DFT results

compound  symmetry  system  experimental value  theory  volume [Å³/atom]
wurtzite gallium arsenide  No. 186  +3.6% [0001] uniaxial strain  unstrained GaAs (F-43m): volume = 22.59 Å³/atom (diffraction)  MS2  23.5
In3NAs2  P3m1  -  -  SevenNet-l3i5 (machine-learned potential)  24.4
CrNb<sub>2</sub>Se<sub>4</sub>  No. 12  +2% [100] uniaxial strain  unstrained CrNb2Se4 (C2/m): volume = 19.17 Å³/atom (diffraction)  SevenNet-0 (machine-learned potential)  19.8
cubic perovskite calcium manganite  -  at a pressure of 2.5 GPa  -  GGA-PBEsol  10.1
hcp technetium  -  -  volume = 14.30 Å³/atom (diffraction)  GGA-PBEsol  14.0
Mo<sub>4</sub>ZrHf  No. 216  -1% [001] uniaxial strain  -  CHGNet 0.3.0 (machine-learned potential)  18.3
Sn<sub>2</sub>GeSi<sub>5</sub>  No. 35  -  -  GGA-PBE  24.3
Ni<sub>2</sub>CoSi<sub>6</sub>  No. 71  +2% [100] uniaxial strain  -  PET-OMat-S (machine-learned potential)  13.1
NiRuHf<sub>2</sub>  No. 123  (001) plane strained biaxially by -1%  -  PET-OMAD-S (machine-learned potential)  16.0
MgHg3Zn2S6  P3m1  -1.5% uniaxial strain along [0001]  -  GGA-PBE  23.8
Ta<sub>3</sub>SbO<sub>10</sub>  No. 25  +1.2% [001] uniaxial strain  -  GGA-PBEsol  13.9
HfTi3Si8  Amm2  -1% biaxial strain in the (100) plane  -  GGA-PBE  14.7
Al<sub>3</sub>PAs<sub>2</sub>  No. 156  (0001) plane strained biaxially by +0.5%  -  GGA-PBEsol  22.2
NbZrF<sub>6</sub>  No. 225  -  -  SevenNet-0 (machine-learned potential)  19.2
rhombohedral cadmium metastannate  -  -  -  GGA-PBEsol  13.1
Zr<sub>2</sub>HfBa<sub>3</sub>O<sub>9</sub>  No. 65  (001) plane strained biaxially by -1%  -  PET-OMAD-S (machine-learned potential)  14.3